Calculated properties

In the lab, NiAl (Pm-3m) shows a shear modulus of 76 GPa, a Young's modulus of 190 GPa, a C11 of 211.5 GPa (single crystal), a C12 of 143.2 GPa (B2) and a C44 of 112 GPa (B2, single crystal, 298 K).
Q: What does PET-OMAD-S (machine-learned potential) give for B2 NiAl (Pm-3m)?
A: The shear modulus (Hill average) is 61.54 GPa, the Young's modulus (Hill average) is 163.1 GPa, the elastic constant C11 is 187.7 GPa, the elastic constant C12 is 139.6 GPa, the elastic constant C44 is 113.2 GPa and the highest zone-centre vibration of the computed cell is 332.1 cm⁻¹.

Q: What does EAM (force field) give for TaMo2 (I4/mmm)?
A: The shear modulus (Hill average) is 100.1 GPa, the Young's modulus (Hill average) is 263.4 GPa, the elastic constant C11 is 360.5 GPa, the elastic constant C12 is 176.8 GPa, the elastic constant C13 is 174.3 GPa and the elastic constant C33 is 370.9 GPa.